{"formula": "Cs2SeF2Cl4", "sg": "I4/mmm", "xc": "DFT (LDA)", "calculated energy band gap [eV]": 2.3}
{"formula": "Mg2CdZnTe2Se2", "sg": "Pmm2", "xc": "DFT-r2SCAN", "unit-cell edge length a [Å]": 4.343, "unit-cell parameter b [Å]": 8.781, "lattice parameter c [Å]": 6.132, "calculated density [g/cm³]": 4.541, "average distance from each atom to its closest neighbor [Å]": 2.597}
{"formula": "Ba3Hf2O7", "sg": "I4/mmm", "xc": "DFT-HSE06", "enthalpy of formation [eV per atom]": -3.3}
{"formula": "Li2AlIrO4", "sg": "P2/m", "case": "-2% biaxial strain in the (100) plane", "xc": "vdW-DF-cx", "E_strained − E_unstrained [meV per atom]": 9.035, "average in-plane stress (σxx + σyy)/2 (tensile > 0) [GPa]": -8.066}
{"formula": "TiTaP", "sg": "Pmmn", "xc": "DFT-PBEsol", "V/N [Å3/atom]": 15}
{"formula": "Fr2Tl2I3Br", "sg": "Pm", "case": "+1% uniaxial strain along [001]", "xc": "LC-ωPBE", "calculated min. direct gap [eV]": 8.412}
{"formula": "CsMg4P2As", "sg": "P4/mmm", "xc": "mTASK", "me* [m0]": 0.37}
{"formula": "Y2C", "sg": "Cmcm", "xc": "AM05", "electronic DOS in a window of about ±0.2 eV centered on the Fermi energy [states/eV per atom]": 0.931}
{"formula": "Sn2TaSb3O12", "sg": "P1", "xc": "DFT-HSE06", "me* [m0]": 0.50}
{"formula": "InGa2BP4", "sg": "R3m", "case": "on the lattice of InGa2BAs4", "xc": "DFT-r2SCAN", "remark": "without LO-TO splitting", "highest optical phonon frequency at Γ [cm-1]": 660}
{"formula": "RbGaBr2Cl", "sg": "P-1", "xc": "DFT-r2SCAN", "calculated density [g/cm³]": 3.287, "average distance from each atom to its closest neighbor [Å]": 2.538, "unit-cell edge length a [Å]": 7.304, "unit-cell parameter b [Å]": 7.327, "lattice parameter c [Å]": 8.346, "mean nearest-neighbour (NN) separation for chlorine [Å]": 2.247}
{"formula": "PtTe2", "sg": "P-3m1", "xc": "HSE06+D3(BJ)", "remark": "doubtful", "average vF [10⁵ m/s]": 6.013}
{"formula": "Mg3Ga2O6", "sg": "R3m", "xc": "PET-MAD-S 1.6 (machine-learned potential)", "remark": "without LO-TO splitting", "highest optical phonon frequency at Γ [cm-1]": 731}
{"formula": "LiZnAsO4", "sg": "I-4", "case": "on the lattice of LiZnPO4", "xc": "HSE06+BSE", "lowest direct exciton binding energy [eV]": 0.848, "optical gap (lowest bright exciton) [eV]": 4.833, "n(589 nm) with excitonic effects": 1.770}
{"formula": "CdSiTeO6", "sg": "P312", "xc": "SevenNet-l3i5 (machine-learned potential)", "remark": "without LO-TO splitting", "highest optical phonon frequency at Γ [cm-1]": 703}
{"formula": "ZrAgGa2", "sg": "P4/mmm", "case": "at 1.5 GPa", "xc": "DFT-PBEsol", "V/N [Å3/atom]": 17}
{"formula": "BaIn2Te4", "sg": "Cccm", "xc": "MS-B86bl", "remark": "doubtful: it includes the strain energy of another functional's geometry", "enthalpy of formation [eV per atom]": -0.8}
{"formula": "Ti2NbAl9", "sg": "Fmmm", "xc": "HSEsol", "bulk modulus B [GPa]": 127}
{"formula": "HfCuSi2", "sg": "P4/nmm", "case": "-2.4% biaxial strain in the (001) plane", "xc": "DFT-HSE06", "electronic DOS in a window of about ±0.2 eV centered on the Fermi energy [states/eV per atom]": 0.292, "E_strained − E_unstrained [meV per atom]": 14.44, "average in-plane stress (σxx + σyy)/2 (tensile > 0) [GPa]": -6.276}
{"formula": "Cd3Zn2S3Se2", "sg": "R3m", "xc": "PET-OMat-S (machine-learned potential)", "enthalpy of formation [eV per atom]": -0.7}
{"formula": "RbAgGaF5", "sg": "Pmmm", "xc": "DFT (LDA)", "me* [m0]": 0.58}
{"formula": "antifluorite Li2O", "case": "+4.5% uniaxial strain along [001], other dimensions held", "xc": "DFT-r2SCAN", "frequency of the lowest Γ-point optical mode (negative values denote imaginary frequencies) [cm-1]": 420.8, "direction-averaged optical dielectric constant": 2.747, "long-wavelength index of refraction (isotropic average)": 1.657, "refractive index difference ne − no": -0.002, "measured": "unstrained Li2O (Fm-3m): electronic permittivity 2.68 (infrared reflectivity); unstrained Li2O (cubic, Fm-3m): refractive index 1.644 (at 589 nm, 298 K)"}
{"formula": "K2CdSiSe4", "sg": "I-42m", "xc": "DFT-r2SCAN", "me* [m0]": 0.24}
{"formula": "B2AsP", "sg": "Cm", "xc": "PET-MAD-S 1.6 (machine-learned potential)", "excess enthalpy over a mechanical mixture of P63mc BP and P63mc BAs [meV per atom]": 20.50}